TiNbCo4 (space group F-43m) | MACE-MPA-0 (machine-learned potential) | mean atomic volume: 13 Å3/atom
C2Nb2TaV (space group Cm), [100] axis strained uniaxially by +3.6% | PBE | mean atomic volume: 14 Å3/atom
B2Li2Ni2O7 (space group P-31c) | PBE+U | mean atomic volume: 11 Å3/atom
Al2AuCoGa2 (space group R-3m) | PBE | mean atomic volume: 17 Å3/atom
indium (space group R-3m) | SevenNet-l3i5 (machine-learned potential) (remark: doubtful: it relaxed to a cell whose proportions differ from the given one's by over 8%) | mean atomic volume: 28 Å3/atom [experiment: In (I4/mmm): volume 25.49 Å³/atom (diffraction)]
Mg3P2 (space group P-3m1), -0.5% biaxial strain in the (0001) plane | PET-OMat-S (machine-learned potential) | mean atomic volume: 20 Å3/atom [experiment: unstrained Mg3P2 (Pn-3m): volume 20.75 Å³/atom (diffraction)]
LuBiAl2O6 (space group Fm-3m) | PBE | mean atomic volume: 10 Å3/atom
Ca2OsO4 (space group Cmce) | LDA (remark: doubtful) | mean atomic volume: 12 Å3/atom
Al2InP3 (space group P3m1), [1-100] axis strained uniaxially by +1% | LDA | mean atomic volume: 22 Å3/atom
FeO7Pb2Si2 (space group P-42_1m) | PBE+U | mean atomic volume: 15 Å3/atom
SiGe (space group P21/m), -1.2% biaxial strain in the (001) plane | PBEsol | mean atomic volume: 21 Å3/atom
CuAu-I ordered In0.5Ga0.5As (space group P-4m2), [110] axis strained uniaxially by +3% | PET-MAD-S 1.6 (machine-learned potential) | mean atomic volume: 26 Å3/atom
L12 TaRh3 (space group Pm-3m) | SevenNet-0 (machine-learned potential) | mean atomic volume: 15 Å3/atom [experiment: volume 14.38 Å³/atom (diffraction)]
WMo2N3 (space group Cmc21) | PET-OMAD-S (machine-learned potential) | mean atomic volume: 10 Å3/atom
fluorite-type platinum dialuminide (space group Fm-3m), biaxially strained by -1% in the (001) plane | PBEsol | mean atomic volume: 17 Å3/atom [experiment: unstrained PtAl2 (Fm-3m): volume 17.20 Å³/atom (diffraction)]
CoFeNi (space group Imm2), biaxially strained by +1% in the (001) plane | MACE-MPA-0 (machine-learned potential) | mean atomic volume: 11 Å3/atom
As3Ga4In2Sb3 (space group P3m1) | PET-OMat-S (machine-learned potential) | mean atomic volume: 29 Å3/atom
Se5TaV (space group I4mm), under 3 GPa pressure | SevenNet-l3i5 (machine-learned potential) | mean atomic volume: 36 Å3/atom
AgCo (space group P-6m2) | PBE | mean atomic volume: 15 Å3/atom
ordered Mg0.75Zn0.25O (space group P-3m1), P-3m1 site ordering, fraction of unlike pairs = 25% | PBE | mean atomic volume: 11 Å3/atom
Al2MnNi3 (space group P4/mmm) | PBEsol | mean atomic volume: 12 Å3/atom
C7Si5 (space group Amm2), under 1.5 GPa pressure | rev-vdW-DF2 | mean atomic volume: 12 Å3/atom
ordered InP0.75As0.25 (space group P-4m2) | GFN1-xTB (tight binding) | mean atomic volume: 27 Å3/atom
ZnNb2Se6 (space group P42/mnm), at 4 GPa | PBEsol | mean atomic volume: 22 Å3/atom
La3Rh2 (space group R-3) | r2SCAN | mean atomic volume: 26 Å3/atom
AlAs3Ga4P2 (space group R3m), biaxially strained by -1% in the (0001) plane | PET-OMAD-S (machine-learned potential) | mean atomic volume: 21 Å3/atom
zinc-blende gallium antimonide | AM05 | mean atomic volume: 29 Å3/atom
B2 MnV | PBEsol | mean atomic volume: 11 Å3/atom [experiment: volume 12.19 Å³/atom (diffraction)]
CrO6W (space group P4mm) | PBE (remark: doubtful) | mean atomic volume: 14 Å3/atom
Ge4N8SiSn (space group R3m), biaxially strained by +1% in the (0001) plane | PET-OMat-S+D3(BJ) (machine-learned potential) | mean atomic volume: 10 Å3/atom
Ba3ZrTi2O9 (space group P4/mmm) | PBEsol | mean atomic volume: 13 Å3/atom
Ag2Ba2BiP (space group P-6m2), biaxially strained by +1.5% in the (11-20) plane | PBEsol | mean atomic volume: 29 Å3/atom